## tetragonal Ca4GeSe5 (space group I4), (110) surface, terminated by a half-occupied layer of GeSe over CaSe, from the bulk band edges
r2SCAN+rVV10 results
ionization potential (IP): 5.29 eV

## tetragonal Cd2GeSiAs4 (space group I-4), (110) surface, terminated by As over CdSi, from the bulk band edges
hybrid DFT (HSE06) results
ionization potential (IP): 5.25 eV

## YBiO3 (space group Pnma), (001) surface, ending in 2 O over O, from the bulk band edges
DFT (r2SCAN) results
ionization potential (IP): 4.88 eV

## cubic SnNiTh (space group F-43m), (100) surface, terminated by Ni over ThSn, from the bulk band edges
hybrid DFT (HSE06) results
ionization potential (IP): 4.21 eV

## tetragonal AlMg2AgTe4 (space group I-42m), (001) surface, terminated by a half-occupied layer of Mg over 2 Te, from the bulk band edges
r2SCAN+rVV10 results
ionization potential (IP): 6.54 eV

## perovskite HfCaS3, (010) surface, terminated by S over Hf, from the bulk band edges
DFT (r2SCAN) results
ionization potential (IP): 6.50 eV

## tetragonal Y2MnO8As (space group I-4m2), (110) surface, terminated by 2 O over YAs, from the bulk band edges
hybrid DFT (HSE06) results
ionization potential (IP): 8.43 eV

## orthorhombic Al2InN3 (space group Cmc21), (310) surface, terminated by InAlN2 over Al, from the bulk band edges
hybrid DFT (HSE06) results
ionization potential (IP): 6.43 eV

## rhombohedral ZnTeF6 (space group R-3), (11-20) surface, terminated by 2 F over F, from the bulk band edges
hybrid DFT (HSE06) results
ionization potential (IP): 8.12 eV

## tetragonal AlCu2BS4 (space group I-4), (110) surface, terminated by CuBS2 over S, from the bulk band edges
hybrid DFT (HSE06) results
ionization potential (IP): 6.24 eV

## monoclinic Co2O3H3Cl (space group C2/m), (31-1) surface, terminated by OHCl over 2 Co, from the bulk band edges
r2SCAN+U results
ionization potential (IP): 6.67 eV

## monoclinic Mg7Sr6H26 (space group C2/m), (001) surface, terminated by 2 H over 2 Mg, from the bulk band edges
DFT (r2SCAN) results
ionization potential (IP): 5.45 eV

## B3 MgTe, (210) surface, terminated by a half-occupied layer of Mg over Te, from the bulk band edges
r2SCAN+rVV10 results
ionization potential (IP): 6.99 eV

## thortveitite-type Mn2P2O7, (110) surface, terminated by 2 O over Mn, from the bulk band edges
hybrid DFT (HSE06) results
ionization potential (IP): 7.03 eV

## HgGa4Sb4Te (space group R3m), (0001) surface, ending in half a plane of Hg over Te, from the bulk band edges
r2SCAN+rVV10 results
ionization potential (IP): 4.66 eV

## rhombohedral Cr2S3O12 (space group R-3), (01-12) surface, terminated by O over O and O, from the bulk band edges
r2SCAN+U results
ionization potential (IP): 8.69 eV

## cubic Y3LaO6 (space group Ia-3), (111) surface, terminated by 3 O over 6 O, from the bulk band edges
DFT (r2SCAN) results
ionization potential (IP): 5.73 eV

## monoclinic LaSc3B4O12 (space group C2/c), (10-2) surface, terminated by a half-occupied layer of B4O12 over LaSc3, from the bulk band edges
DFT (r2SCAN) results
ionization potential (IP): 7.57 eV

## monoclinic GaLaSrS4 (space group P21/m), (001) surface, terminated by Sr over S, from the bulk band edges
hybrid DFT (HSE06) results
ionization potential (IP): 4.10 eV

## orthorhombic AlMgON (space group Pca21), (110) surface, terminated by MgO over AlN, from the bulk band edges
hybrid DFT (HSE06) results
ionization potential (IP): 5.66 eV

## monoclinic Zn2Ge2AsP3 (space group C2), (11-1) surface, terminated by ZnGeAsP over ZnGeP2, from the bulk band edges
DFT (r2SCAN) results
ionization potential (IP): 5.24 eV

## hexagonal CdTe (space group P6422), (10-12) surface, terminated by CdTe over CdTe and CdTe, from the bulk band edges
hybrid DFT (HSE06) results
ionization potential (IP): 5.69 eV
measured: CdTe (F-43m): ionisation energy 5.9 eV (photoemission threshold)

## rhombohedral TiSrO3 (space group R-3c), (10-14) surface, terminated by O over SrTiO, from the bulk band edges
hybrid DFT (HSE06) results
ionization potential (IP): 7.16 eV
measured: TiSrO3 (cubic perovskite, Pm-3m): ionisation energy 7.5 eV ((001) face, photoelectron spectroscopy)

## rhombohedral BaZrB2O6 (space group R-3c), (10-14) surface, terminated by O over B, O, O and BaZr, from the bulk band edges
hybrid DFT (HSE06) results
ionization potential (IP): 8.04 eV

## monoclinic wolframite NbScO4, (011) surface, terminated by O over Sc, from the bulk band edges
hybrid DFT (HSE06) results
ionization potential (IP): 7.05 eV

## trigonal Nb6Mn3O11 (space group P-3m1), (10-10) surface, terminated by a half-occupied layer of O over MnO, from the bulk band edges
r2SCAN+U results
ionization potential (IP): 4.06 eV

## tetragonal Mo2CaSrO8 (space group I-4m2), (101) surface, terminated by O over MoO and 2 O, from the bulk band edges
DFT (r2SCAN) results
ionization potential (IP): 9.37 eV

## monoclinic Sb2Se3 (space group P21/m), (100) surface, terminated by Se over SbSe, from the bulk band edges
hybrid DFT (HSE06) results
ionization potential (IP): 5.03 eV
measured: Sb2Se3 (orthorhombic, Pbnm setting, Pnma): ionisation energy 5.13 eV ((100) face, XPS valence band edge and secondary electron cut-off)

## orthorhombic SnHfO4 (space group Cmmm), (110) surface, terminated by O over Sn, from the bulk band edges
hybrid DFT (HSE06) results
ionization potential (IP): 9.24 eV

## triclinic IrPdAg2F8 (space group P-1), (110) surface, terminated by F over F, F and AgF, from the bulk band edges
DFT (r2SCAN) results
ionization potential (IP): 6.79 eV

## tetragonal Cu2YO4 (space group I41/a), (110) surface, terminated by O over 2 Cu, from the bulk band edges
hybrid DFT (HSE06) results
ionization potential (IP): 6.83 eV

## rhombohedral V2Ba3Se8 (space group R-3m), (10-11) surface, terminated by a half-occupied layer of Ba over BaSe, from the bulk band edges
r2SCAN+rVV10 results
ionization potential (IP): 4.37 eV